Computed values

| formula | symmetry | system | theory | remark | result | experiment |
|---|---|---|---|---|---|---|
| Pb2SiGe3 | Cm, No. 8 | with the lattice vectors of Sn2SiGe3 | hybrid DFT (HSE06) | - | electronic DOS in a window of about ±0.2 eV centered on the Fermi energy 0.024 states/eV per atom | - |
| RbK3Na2As2 | P3m1, No. 156 | - | PET-OMat-S (machine-learned potential) | - | formation energy from the elements -0.36 eV atom⁻¹ | - |
| Mo2N | Pmmn | - | mBEEF | - | average volume per atom 11.8 A^3/atom | Mo2N (I41/amd): volume 11.76 Å³/atom (diffraction) |
| NaAg2ScCl6 | R-3, No. 148 | - | DFT (PBEsol) | - | average high-frequency dielectric constant 3.894; orientationally averaged refractive index in the long-wavelength limit 1.974; refractive index difference ne − no 0.029 | - |
| Pb5S3Te2 | C2/m, No. 12 | - | hybrid DFT (HSE06) | - | computed VBM–CBM gap 0.95 eV | - |
| Ag2CdO4 | I41/a, No. 88 | - | PBE0 | - | computed lowest direct bandgap 2.840 eV | - |
| Mg3GeO | Pm-3m, No. 221 | - | SevenNet-0 (machine-learned potential) | - | lowest ω_opt(Γ) (< 0 if imaginary) 123.7 cm^-1 | - |
| Li5PS | P4/mmm | - | DFT (PBEsol) | without LO-TO splitting | top zone-centre optical mode 487 cm^-1 | - |
| MgLu2HfO6 | R3, No. 146 | - | DFT (PBEsol) | - | bulk modulus K 148 GPa | - |
| MgIn2Se4 | I-42m, No. 121 | - | WC | - | lowest ω_opt(Γ) (< 0 if imaginary) 62.24 cm^-1 | - |
| ScPt2In | Cmcm, No. 63 | - | mBEEF | - | electronic DOS in a window of about ±0.2 eV centered on the Fermi energy 0.449 states/eV per atom | - |
| Ru3Ge2 | P-3m1, No. 164 | - | PET-MAD-S 1.6 (machine-learned potential) | - | lowest ω_opt(Γ) (< 0 if imaginary) 109.7 cm^-1 | - |
| Ga2AlAs3 | P3m1, No. 156 | - | MACE-MPA-0 (machine-learned potential) | - | average volume per atom 23.6 A^3/atom | - |
| CdZn3Se2Te2 | Cm | - | DFT (r2SCAN) | - | electron effective mass m* 0.12 m₀ | - |
| ScYO4 | Cm | - | PET-OMat-S+D3(BJ) (machine-learned potential) | - | average volume per atom 11.7 A^3/atom | - |
| Mn2B | I4/mcm | - | hybrid DFT (HSE06) | without LO-TO splitting | top zone-centre optical mode 634 cm^-1 | - |
| AlGa3P2Sb2 | C2, No. 5 | -3% (100) biaxial strain, out-of-plane dimension fixed | DFT (r2SCAN) | - | strain energy Es 23.13 meV atom⁻¹; direction-averaged in-plane stress σip (positive for tension) -5.443 GPa | - |
| CaLaCoCu | C2, No. 5 | - | vdW-DF3-opt2 | - | average volume per atom 21.9 A^3/atom | - |
| VAg | P4/nmm | - | HISS | - | computed VBM–CBM gap 0.00 eV | - |
| In3AsS3 | Cm, No. 8 | uniaxial strain ∥ [001]: +4.5%, transverse dimensions constant | MACE-MPA-0+D3(BJ) (machine-learned potential) | - | lowest ω_opt(Γ) (< 0 if imaginary) 35.90 cm^-1 | - |
| Ba4Hf3O10 | I4/mmm, No. 139 | - | DFT (LDA) | - | computed lowest direct bandgap 3.588 eV | - |
| Cs2RbNbSe3Te | Cm, No. 8 | - | hybrid DFT (HSE06) | - | Rb3NbSe3Te–Cs3NbSe3Te mixing energy (R3m endmembers as reference) 0.117 meV atom⁻¹ | - |
| Na2PbCl6 | P-3m1, No. 164 | - | DFT (r2SCAN) | - | formation energy from the elements -1.32 eV atom⁻¹ | - |
| Ga2Al2PSb2As | C2, No. 5 | - | DFT (PBEsol) | doubtful | low-frequency dielectric constant 14.7 | - |